DFT results

antiperovskite SnCo3C, biaxially strained by -1.2% in the (001) plane | WC | cell volume per atom 10.9 Å^3/atom
palladium monosilicide (Pmmn, #59) | PET-OMat-S (machine-learned potential) | cell volume per atom 14.4 Å^3/atom [experimental value: PdSi (Pnma): volume = 14.51 Å³/atom (diffraction)]
Ru4GeC3 (R3m) | SevenNet-l3i5 (machine-learned potential) | E_f 0.35 eV/atom
nitratine (nitrate of soda) (R-3c, #167), biaxially strained by -0.75% in the (11-20) plane | DFT-PBE | cell volume per atom 13.0 Å^3/atom [experimental value: unstrained NaNO3 (R-3c): volume = 12.48 Å³/atom (293 K, diffraction)]
In4Te2SeS (P3m1), -0.5% uniaxial strain along [11-20] | PBE+D3 | cell volume per atom 32.5 Å^3/atom
Co3Ir (R-3m, #166) | DFT-PBE | total magnetic moment per atom 1.37 μB/atom
V3AgCs2F12 (R-3m, #166) | DFT-r2SCAN | maximum local spin moment 1.900 μB
ZnW6SiSe6 (P-6, #174), at 6 gigapascals | DFT-PBE | cell parameter a 7.892 Å | length of lattice vector c 4.565 Å | density ρ 11.27 g/cm³ | mean nearest-neighbour distance 2.628 Å | shortest center-to-vertex distance in the Zn coordination polyhedron 2.951 Å | first-shell Zn bond distance (max.) 3.141 Å
Al2CuSe4 (Fd-3m, #227) | SCAN (remark: doubtful: it includes the strain energy of another functional's geometry) | E_f -0.71 eV/atom
InS (P63/mmc) | PBE+D3(BJ) | cell volume per atom 26.4 Å^3/atom [experimental value: InS (Pnnm): volume = 23.29 Å³/atom (diffraction)]
wurtzite indium(III) phosphide, ε_[0001] = +1.5%, uniaxial | DFT-PBEsol | wavenumber of the lowest-lying optical phonon at the Brillouin zone centre (negative if imaginary) 51.87 1/cm
gallium(II) selenide, two-dimensional structure, uniaxial strain εxx = +1%, x ∥ shortest lattice vector | DFT-r2SCAN | mean nearest-neighbour distance 2.452 Å | thickness t measured between outermost atomic centres 4.742 Å | shortest center-to-vertex distance in the Se coordination polyhedron 2.463 Å | first-shell Se bond distance (max.) 2.471 Å | in-plane transverse strain -0.246 %
rock salt cadmium(II) sulfide (Fm-3m, #225) | PBE+D3(BJ) | E_f -0.62 eV/atom [experimental value: CdS (P63mc): formation enthalpy = -161.9 kJ/mol (single crystal, 298 K)]
MoPtSe4 (P-3m1, #164) | rev-vdW-DF2 | E_f -0.34 eV/atom
SiGe (Cm, #8) | DFT-r2SCAN | cell parameter a 13.01 Å | unit-cell parameter b 3.924 Å | length of lattice vector c 5.550 Å | density ρ 3.914 g/cm³ | mean nearest-neighbour distance 2.381 Å | lattice parameter β (conventional cell) 115.2 °
NaBrF2 (R-3m, #166) | HSE06@PBE | calculated minimum direct band gap 4.753 eV
2H-aluminium nitride | GW (G0W0 from PBE) | calculated minimum direct band gap 5.617 eV [experimental value: band gap = 6.2 eV (2H, direct)]
FeTi2S2Se2 (C2/m), at 5 GPa | PET-OMat-S (machine-learned potential) | cell volume per atom 15.7 Å^3/atom
VCoSi (F-43m), +3% biaxial strain in the (001) plane, other dimensions held | HSEsol | calculated band-gap energy 1.36 eV
SnRbCsF6 (P3m1, #156), biaxially strained by +2% in the (10-10) plane | GLLB-SC | calculated band-gap energy 9.49 eV
AgZr (R-3m, #166) | PET-MAD-S 1.6 (machine-learned potential) | Debye temperature derived from elastic moduli 151.3 K
calcium subnitride (R-3m, #166), at 1.5 gigapascals | DFT-PBEsol | calculated band-gap energy 0.00 eV
InAl3N4 (Pm-3m, #221) | WC | calculated band-gap energy 1.98 eV
BeBaTe2 (R-3m, #166) | revPBE | orientationally averaged effective hole mass (harmonic average) 0.229 m0
Ti4Co3MgO12 (Im-3, #204) | PBE+U | maximum local spin moment 2.690 μB
Zn2CaP2 (P-3m1, #164) | PBEsol+D3(BJ) | orientationally averaged effective hole mass (harmonic average) 0.220 m0
Ca2ZnO2Cl2 (I4/mmm) | DFT-r2SCAN | electron effective mass 0.79 m0
Co6SrEu2P6 (Immm, #71) | PBE+U | cell parameter a 3.772 Å | unit-cell parameter b 11.32 Å | length of lattice vector c 11.49 Å
titanium monoaluminide (P-6m2, #187), biaxially strained by +1% in the (0001) plane | PET-OMat-S (machine-learned potential) | strain energy Es 2.028 meV atom⁻¹ | half-trace of the in-plane stress tensor (compression negative) 1.831 GPa
hafnium germanate (P-4m2, #115), constrained to the HfVO4 lattice | DFT-r2SCAN | electron effective mass 0.27 m0
Pd5Pt4Fe2Mn (Pmmm, #47) | LAK (remark: doubtful: it includes the strain energy of another functional's geometry) | E_f -0.25 eV/atom
tetragonal barium titanium oxide | PET-OMat-S (machine-learned potential) | cell volume per atom 13.5 Å^3/atom [experimental value: volume = 12.86 Å³/atom (diffraction)]